Compound & Space group & System & Functional & Remark & Result & lab value \\
\hline
hafnium tungsten silicide (HfWSi4) & #12 & - & PBE & - & mean bond length between the Hf site and its 10 nearest neighbours 2.769 Å & - \\
LaZn2Pt3 intermetallic & #65 & +0.8% uniaxial strain parallel to [010] & PBEsol & - & longest Pt–X distance (X = first-shell neighbor) 3.383 Å; mean ε_trans -0.298 % & - \\
Zn2SSe & #115 & - & HSE06@PBE & - & calculated band gap E_g 2.68 eV & - \\
1T-LiTiS2 & - & - & PBE & - & volume per atom 16.1 Å³ per atom & volume = 16.03 Å³/atom (diffraction) \\
SnScSbTe4 & - & freestanding sheet & revTPSS & doubtful & ionisation energy 5.66 eV & - \\
ε-Co3N & - & - & PBEsol & doubtful & mass density 8.588 g/cm³ & Co3N (hexagonal close-packed): density = 7.92 g/cm³ \\
SiC & #187 & WC-type starting geometry & LAK & doubtful: it includes the strain energy of another functional's geometry & heat of formation 1.27 eV per atom & SiC (β, cubic, F-43m): formation enthalpy = -65.3 kJ/mol (298 K) \\
Li2AgPd & Fm-3m & - & RPBE & - & minimum optical phonon frequency ω_min at the Γ point (imaginary modes negative) 108.8 cm^-1 & - \\
indium aluminum nitride (In2AlN3) & #156 & ε_biax = +1% in the (10-10) plane & PBEsol & - & lattice constant c 16.75 Å; mass density 5.930 g/cm³; mean NN distance 2.033 Å; shortest bond length from N to its first coordination sphere 1.882 Å; longest N–X distance (X = first-shell neighbor) 2.204 Å; out-of-plane strain normal to (10-10) -0.861 % & - \\
antifluorite Rb2Se & - & ε_biax = +0.8% in the (110) plane & PBE0@PBE & - & calculated band gap E_g 3.29 eV & - \\
sodium platinum hydride (Na2PtH4) & #139 & - & PBEsol & - & compression modulus 26 GPa & - \\
Ge3Si3N8 & #146 & -2.4% uniaxial strain parallel to [0001] & PBE+D3 & doubtful & direction-averaged hole mass m_h (harmonic mean) 1.337 m_e & - \\